Benchmark for Cr3Te4 (C2/m)

Net moment. In the lab it is 0.986 μB (saturation moment per atom, monoclinic) and 0.857 μB (saturation moment per atom, approximate, printed per Cr atom). Calculations give 1.413 μB/atom with BEEF-vdW, 1.384 μB/atom with PBEsol, 1.429 μB/atom with r2SCAN, 1.429 μB/atom with HSE06, 1.429 μB/atom with r2SCAN+rVV10, 1.429 μB/atom with LAK and 1.428 μB/atom with PBE.

Bulk modulus. Measurements give 43 GPa (powder, synchrotron XRD in diamond anvil cell to 30 GPa). Calculations give 53 GPa with r2SCAN and 56 GPa with r2SCAN+rVV10.

Resistivity at 300 K. Measurements give 1000 μΩ cm (300 K). Calculations give 55 μΩ cm with PBEsol.